According to LDA, Ge8SSe3Te4 (space group Pm) has a hole mass (harmonic mean over directions) of 0.272 m_e.

At the PBE level, ordered In0.75Al0.25P (space group P-43m) (ε_biax = -2.4% in the (001) plane) shows a hole mass (harmonic mean over directions) of 0.215 m_e, an energy relative to the unstrained cell of 9.019 meV/atom and a mean in-plane stress, positive in tension of -2.444 GPa.

According to PBE, GeSiO4 (space group Cc) (-2.4% biaxial strain in the (001) plane) (remark: doubtful) has a hole mass (harmonic mean over directions) of 4.445 m_e.

According to PBE, ordered Sn0.5Ge0.5Se2 (space group I-4) (ε_biax = +0.75% in the (001) plane) has a hole mass (harmonic mean over directions) of 0.508 m_e, an energy relative to the unstrained cell of 0.077 meV/atom and a mean in-plane stress, positive in tension of 0.076 GPa.

At the PBE level, LuAl3O6 (space group R3) shows a hole mass (harmonic mean over directions) of 2.424 m_e.

At the revPBE level, ordered Ge0.25Si0.75C (space group P3m1) (5 GPa) shows a hole mass (harmonic mean over directions) of 0.627 m_e.

At the PW91 level, galena (PbS) (space group Fm-3m) (under uniaxial strain of +1.6% in the [001] direction) shows a hole mass (harmonic mean over directions) of 0.143 m_e. When unstrained PbS (halite, Fm-3m) is measured, the hole mass is 0.1 m_e (density-of-states).

According to GFN1-xTB (tight binding), brookite TiO2 (space group Pbca) (+1% biaxial strain in the (001) plane) has a hole mass (harmonic mean over directions) of 4.247 m_e, an energy relative to the unstrained cell of 1.664 meV/atom and a mean in-plane stress, positive in tension of 2.683 GPa. Experiment gives unstrained TiO2 (anatase, I41/amd) a hole mass of 0.8 m_e.

At the PBEsol level, In2Ga3AlN6 (space group P3m1) shows a hole mass (harmonic mean over directions) of 0.424 m_e, a shear modulus (Hill average) of 80.15 GPa, a Young's modulus (Hill average) of 207.2 GPa, an elastic constant C11 of 278.9 GPa and an elastic constant C12 of 111.1 GPa.

At the r2SCAN level, MgZn2Se3 (space group Imm2) (under uniaxial strain of +1.5% in the [001] direction) shows a hole mass (harmonic mean over directions) of 0.387 m_e, an energy relative to the unstrained cell of 0.666 meV/atom and a uniaxial stress, positive in tension of 0.672 GPa.

According to WC, Ta3VO10 (space group Pm) (6 GPa) has a hole mass (harmonic mean over directions) of 2.122 m_e.

According to vdW-DF-cx, LaYTa2O8 (space group P2) (shear strain of +3% between the [010] and [100] directions) has a hole mass (harmonic mean over directions) of 2.304 m_e.

At the PBE+D3(BJ) level, rhombohedral MoS2 (under uniaxial strain of +2.4% in the [11-20] direction) shows a hole mass (harmonic mean over directions) of 0.639 m_e, an energy relative to the unstrained cell of 5.941 meV/atom and a uniaxial stress, positive in tension of 4.664 GPa. Experimentally, unstrained MoS2 (2H, P63/mmc) has a hole mass of 0.8 m_e (in the basal plane, 20 K, ARPES).

At the PBE level, TaSbO5 (space group Amm2) shows a hole mass (harmonic mean over directions) of 2.057 m_e.

At the PBE+D3 level, ordered AlAs0.5Sb0.5 (space group R3m) (ε_biax = -1.6% in the (0001) plane) shows a hole mass (harmonic mean over directions) of 0.191 m_e and a mean in-plane stress, positive in tension of -2.165 GPa.

According to GFN1-xTB (tight binding), GeSi2 (space group P-3m1) (+2.4% uniaxial strain along [1-100], other dimensions held) has a hole mass (harmonic mean over directions) of 0.228 m_e, an energy relative to the unstrained cell of 5.502 meV/atom and a uniaxial stress, positive in tension of 3.161 GPa.

At the PBE level, GeSiN2O (space group Cm) (under uniaxial strain of -2% in the [100] direction) (remark: doubtful) shows a hole mass (harmonic mean over directions) of 3.284 m_e.

At the optB88-vdW level, GeSi15 (space group Amm2) (+1.5% biaxial strain in the (010) plane, other dimensions held) shows a hole mass (harmonic mean over directions) of 0.221 m_e.

According to PBEsol, LaSi2NbO8 (space group I-4m2) (ε_biax = +0.8% in the (100) plane) (remark: doubtful) has a hole mass (harmonic mean over directions) of 1.179 m_e.

According to PBEsol, Cd2Mg2S3Se (space group Cm) has a hole mass (harmonic mean over directions) of 0.581 m_e.

According to LDA, GaAl3AsSb3 (space group Cm) (ε_biax = -1% in the (100) plane) has a hole mass (harmonic mean over directions) of 0.149 m_e, an energy relative to the unstrained cell of 2.225 meV/atom and a mean in-plane stress, positive in tension of -1.345 GPa.

At the PBEsol level, K3TaNb2O9 (space group Cmmm) (-1% uniaxial strain along [010]) (remark: doubtful) shows a hole mass (harmonic mean over directions) of 1.434 m_e.

According to PBEsol, YScAl2O6 (space group Imm2) has a hole mass (harmonic mean over directions) of 1.127 m_e.

According to LDA, Pb2AlNbO6 (space group Pmm2) (-1.5% biaxial strain in the (001) plane) has a hole mass (harmonic mean over directions) of 0.418 m_e and a mean in-plane stress, positive in tension of -5.092 GPa.

At the PBE level, B2Te5 (space group I4/m) shows a hole mass (harmonic mean over directions) of 0.345 m_e, a shear modulus (Hill average) of 18.42 GPa, a Young's modulus (Hill average) of 41.17 GPa, an elastic constant C11 of 42.99 GPa and an elastic constant C12 of -11.94 GPa.

According to PBEsol, SrCaHf2O6 (space group I-42m) has a hole mass (harmonic mean over directions) of 1.012 m_e.

According to r2SCAN+D3(BJ)-ATM, La2Si2O7 (space group P2_1/m) (ε_biax = +1.5% in the (001) plane) has a hole mass (harmonic mean over directions) of 1.921 m_e, an energy relative to the unstrained cell of 3.665 meV/atom and a mean in-plane stress, positive in tension of 2.701 GPa.

According to r2SCAN+rVV10, trigonal Se (under uniaxial strain of -1.5% in the [11-20] direction) (remark: doubtful: it relaxed to a cell whose proportions differ from the given one's by over 8%) has a hole mass (harmonic mean over directions) of 0.367 m_e, an energy relative to the unstrained cell of 0.288 meV/atom and a uniaxial stress, positive in tension of -0.191 GPa. In experiments on unstrained Se (trigonal, P3121), the hole mass is 1.4 m_e (density-of-states).

According to PBEsol, Y2GeSiO7 (space group Cm) has a hole mass (harmonic mean over directions) of 2.916 m_e, a shear modulus (Hill average) of 51.80 GPa and a Young's modulus (Hill average) of 137.6 GPa.

According to AM05, paraelectric SrBi2Ta2O9 (space group I4/mmm) (6 GPa) has a hole mass (harmonic mean over directions) of 1.447 m_e.

At the PBEsol level, AlSiGeNbO8 (space group I-4m2) shows a hole mass (harmonic mean over directions) of 2.384 m_e.

According to RPBE, In2Ga2AlN5 (space group R3m) has a hole mass (harmonic mean over directions) of 0.351 m_e.